First-principles data

SrMgSnZrO6 [I-4] by DFT-r2SCAN → orientationally averaged effective hole mass (harmonic average) 1.410 m0
wurtzite MgO by SevenNet-0+D3(BJ) (machine-learned potential) → cell volume per atom 12 Å3/atom; vs measured: MgO (Fm-3m): volume 9.34 Å³/atom (diffraction)
trigonal AsIn3P2 [P3m1, #156] by DFT (LDA) → ΔH_f -0.2 eV/atom
MnP-type PdSi [Pnma], (100) surface, 11.2 Å film by DFT-r2SCAN → WF 4.9 eV
Ca2N, (11-20) film, about 9 Å thick, with Mg for the outermost Ca by DFT-PBE → ⟨d_NN⟩ 2.161 Å, vertical height h between the lowest and highest atoms 6.521 Å, minimum distance d_min from a substitution site to any atom in the rest of the slab 2.009 Å
Ga2Ge2O7 [C2/c], (001) surface, 9.3 Å film by HSE06@PBE → CBM depth below vacuum 4.2 eV
AsPS3 [P21/c], sheet, 1 layer by HSE06@PBE → computed minimum direct energy gap 3.306 eV
tetragonal CdSc2Se4 [P-42m, #111] by MACE-MPA-0 (machine-learned potential) → ΔH_f -1.2 eV/atom
trigonal CdMg2Se6Zn3 [P3m1, #156], neutral vacancy on the zinc sublattice (site 1 of 3), 36-site supercell by DFT-PBEsol (remark: doubtful: the moment doesn't fit the electron count, so bands are partly filled on this k-mesh) → computed maximum bandgap in the neighbourhood of the Fermi energy 1.059 eV, computed highest occupied to lowest unoccupied eigenvalue gap 0.000 eV
Ge3MgO4, two-dimensional (2D) nanosheet by DFT (LDA) (remark: doubtful) → CBM depth below vacuum 3.6 eV
Ir2GaPb [P-6m2], (11-20) surface, 5.9 Å film by optB88-vdW → density of states N(E) averaged over approximately E_F ± 0.2 eV 1.077 states/eV per atom
trigonal Mo2S2SeTe [P3m1, #156], neutral vacancy on the selenium sublattice, 24-site supercell by PBE+D3(BJ) (remark: doubtful) → total spin magnetic moment of the cell 0.123 Bohr magnetons, maximum spin magnetic moment on a single atom 0.038 Bohr magnetons
trigonal NiSeTe [P3m1, #156], (11-20) surface plane, 5.6 Å thick film by DFT-PBEsol → ⟨d_NN⟩ 2.358 Å, film thickness measured between the outermost atomic centers 3.752 Å, minimum distance between any two atoms 2.288 Å
monoclinic Al2As2In3P3 [Cm, #8] by SevenNet-0 (machine-learned potential) → bulk elastic modulus 61 GPa
Au3Cu [Pm-3m] by WC (remark: doubtful) → density of states N(E) averaged over approximately E_F ± 0.2 eV 0.331 states/eV per atom
HfZrC2 [R-3m] by DFT-PBE → density of states N(E) averaged over approximately E_F ± 0.4 eV 0.155 states/eV per atom
beta-MoSi2 [P6222], neutral Mo-on-Si antisite, 27-atom cell by DFT-PBEsol → average outward breathing displacement of the defect's nearest neighbours 0.021 Å, maximum host-atom displacement 0.076 Å
ε-NTa [P-62m, #189], (10-10) surface plane, 12.0 Å thick film by PET-OMAD-S (machine-learned potential) → E_surf 2.5 J/m²
alpha-OPb [P4/nmm, #129], two-dimensional (2D) nanosheet, layer count 4 by DFT (LDA) → CBM depth below vacuum 2.9 eV
tetragonal O2Zr [P42/nmc, #137], (100) surface plane, 3.6 Å thick film by DFT-PBE → CBM depth below vacuum 2.7 eV; vs measured: O2Zr (phase not stated): electron affinity 2.5 eV
cubic CTi, (001) surface plane, 10.7 Å thick film by PET-MAD-S 1.6 (machine-learned potential) → E_surf 2.0 J/m²; vs measured: CTi (Fm-3m): mean surface energy 1.19 J/m² (face)
monoclinic Mg2O3Zn [P21/m, #11], (100) surface plane, 15.3 Å thick film by PBEsol+D3(BJ) (remark: doubtful: it includes the strain energy of another functional's geometry) → E_surf 3.7 J/m²
alpha-OTi, (100) surface plane, 12.3 Å thick film by WC (remark: doubtful: it includes the strain energy of another functional's geometry) → E_surf 2.4 J/m²
monoclinic In2SSe [Cm, #8], two-dimensional (2D) nanosheet, 1 ML by PBE+D3(BJ) → ⟨d_NN⟩ 2.578 Å, vertical height h between the lowest and highest atoms 5.455 Å, unit-cell edge length a 3.938 Å, unit-cell edge length b 13.62 Å
tetragonal CaLi2 [I41/amd, #141], substitutional barium impurity at the calcium site, substituted fraction x = 1/8 by DFT-PBEsol → density of states N(E) averaged over approximately E_F ± 0.4 eV 0.773 states/eV per atom
InGaAlAsSb2 [C222] by DFT-PBEsol → cell volume per atom 23 Å3/atom
Pb4SnSeTe4 [Imm2] by DFT-PBE → cell volume per atom 34 Å3/atom
SbScSeTe2, substitutional tin impurity at the antimony site in a sheet, substituted fraction x = 1/7 by DFT-PBEsol (remark: doubtful) → energy of substitution -0.4 eV
monoclinic Pb2Se3Sn4Te3 [P2/m, #10], (110) surface plane, 7.6 Å thick film by DFT-PBE → ionization potential (IP) 4.9 eV
trigonal CuILuN [P3m1, #156], (11-20) surface plane, 5.6 Å thick film by HSEsol → computed minimum direct energy gap 2.148 eV
orthorhombic Ge3Sn [Fmm2, #42], substitutional arsenic impurity at the tin site, substituted fraction x = 1/8 by DFT-PBEsol → energy of substitution 0.3 eV
monoclinic Al5AsIn2Sb6 [Cm, #8] by DFT-PBEsol → unit-cell edge length a 19.03 Å, unit-cell edge length b 4.379 Å, c 10.69 Å, volumetric mass density 4.697 g/cm3, ⟨d_NN⟩ 2.632 Å, conventional unit cell angle β 111.8 degrees